FeO (P2<sub>1</sub>/c, monoclinic) / r2SCAN+U / shear modulus: 29 GPa / Young's modulus: 80 GPa; vs lab value: FeO (cubic, Fm-3m): shear modulus 46.8 GPa (single crystal, isotropic average, zero-pressure intercept of linear fit below 4.7 GPa, GHz ultrasonic interferometry)
TaCr<sub>2</sub>C<sub>2</sub>P (P6<sub>3</sub>/mmc, hexagonal) / r²SCAN / shear modulus: 139 GPa / Young's modulus: 344 GPa
Mn2CoGe (Cm) / r²SCAN / shear modulus: 53 GPa / Young's modulus: 133 GPa
HgMoSe<sub>2</sub> (R3m, rhombohedral) / r2SCAN+rVV10 / shear modulus: 19 GPa / Young's modulus: 51 GPa
Cr<sub>2</sub>SiO<sub>4</sub> (Fddd, orthorhombic) / r2SCAN+U / shear modulus: 67 GPa / Young's modulus: 169 GPa
MnNi<sub>4</sub>Be<sub>2</sub>Ga (P4/mmm, tetragonal) / r²SCAN / shear modulus: 104 GPa / Young's modulus: 260 GPa
CuO (Pbcm, orthorhombic) / r2SCAN+U / shear modulus: 52 GPa / Young's modulus: 136 GPa; vs lab value: CuO (C2/c): shear modulus 47 GPa (polycrystal, measured elastic data extrapolated to full density), Young's modulus 125 GPa (polycrystal, measured elastic data extrapolated to full density)
RhIn<sub>3</sub> (P4<sub>2</sub>/mnm, tetragonal) / r²SCAN / shear modulus: 49 GPa / Young's modulus: 125 GPa